InAl₂GaAs₂Bi₂ (Cm, #8), on the lattice of InAl2GaAs2Sb2 by HSE -> calculated E_gap 0.45 eV
C2F6Te (P21/m) by optB88-vdW (remark: doubtful: it includes the strain energy of another functional's geometry) -> heat of formation -1.22 eV per atom
YLuIn2O6 (P-3m1) by DFT-LDA -> calculated E_gap 1.90 eV
Sc₂FeAg (P4/mmm, #123) by HSE12s -> calculated E_gap 0.00 eV
B2 CaTe by HSE -> calculated min. direct gap 0.405 eV
ScPd₂Ni (P4/mmm, #123), spins ferromagnetic by WC -> net spin moment 0.06 μ_B/atom
Bi₃SbSTe₅ (R3m, #160) by r2SCAN+D3(BJ) -> conduction-band effective mass 0.20 mₑ
Ta₄AlW₅ (P4/mmm, #123), -2.4% biaxial strain in the (100) plane by r²SCAN -> volume per atom 16.1 A^3/atom
Ag2HfSe3 (Cmc21) by GGA-PBEsol -> density 7.001 g/cm^3, mean NN distance 2.507 Å, length of lattice vector a 11.77 Å, b-axis length 7.231 Å, c lattice constant 7.034 Å, average nearest-neighbor distance at the 4-coordinate Hf site 2.519 Å
Cr₅Rh (P4/mmm, #123) by PBEsol+SOC (remark: doubtful) -> net spin moment 0.45 μ_B/atom
MgGeO₃ (R3, #146), -2.4% biaxial strain in the (0001) plane by GGA-PBEsol -> strain-induced change in total energy 15.48 meV/atom, avg. in-plane stress (+ = tension) -10.71 GPa
Ta3NbCo8Ga4 (Pm-3m), spins alternating (111) planes by GGA-PBEsol -> volume per atom 12.6 A^3/atom
Ti₂Cu₃ (I4/mmm, #139) by r²SCAN (remark: doubtful) -> volume per atom 13.6 A^3/atom [experiment: volume = 13.77 Å³/atom (diffraction)]
YMn₂SnSi (I4mm, #107), +2% uniaxial strain along [110] by GGA-PBEsol -> N(E) within ~0.4 eV of E_F 0.574 states/eV per atom, maximum local spin moment 2.167 μ_B, strain-induced change in total energy 3.760 meV/atom, uniaxial tensile stress (negative in compression) 3.509 GPa
C₃H₄I₂O₂ (P2₁/c, #14), at 1 GPa by r2SCAN+D3(BJ)-ATM -> directional harmonic mean hole mass ⟨1/m_h*⟩⁻¹ 1.806 mₑ
K2SiAsP (Ima2) by GGA-PBEsol -> volume per atom 27.7 A^3/atom
CuCoSnTe₄ (Imma, #74) by AM05 (remark: doubtful: it includes the strain energy of another functional's geometry) -> heat of formation -0.08 eV per atom
PbMo₆C₃Ge₄ (R3m, #160) by GGA-PBEsol -> N(E) within ~0.4 eV of E_F 0.734 states/eV per atom
In6N2P3As (Cm) by PET-OMat-S (machine-learned potential) -> K_0 68 GPa
Cu₂ZnSnSe₂Te₂ (P1, #1) by GGA-PBEsol -> N(E) within ~0.4 eV of E_F 0.153 states/eV per atom
TaTiPtAl3 (P-3m1), P-3m1 order with 62% unlike pairs by PET-MAD-S 1.6 (machine-learned potential) -> arithmetic mean of the Voigt and Reuss shear moduli 101.1 GPa, modulus of elasticity (Hill average) 252.4 GPa, Γ-point frequency of the computational cell's topmost phonon branch 555.6 cm^-1, energy difference ΔE with respect to the P63mc ordered configuration -1.032 meV/atom, ν_VRH 0.249, polycrystalline longitudinal sound velocity 5.779 km/s
In₆AsN₅ (P31m, #157) by SevenNet-l3i5 (machine-learned potential) -> lowest zone-centre optic mode frequency (negative when imaginary) 68.05 cm^-1
BaGa2Al2O7 (R32) by r²SCAN (remark: doubtful) -> directional harmonic mean hole mass ⟨1/m_h*⟩⁻¹ 5.984 mₑ
PtCu₃ (Pm3̄m, #221) by r2SCAN+SOC (remark: doubtful) -> mean Fermi speed 5.102 10⁵ m/s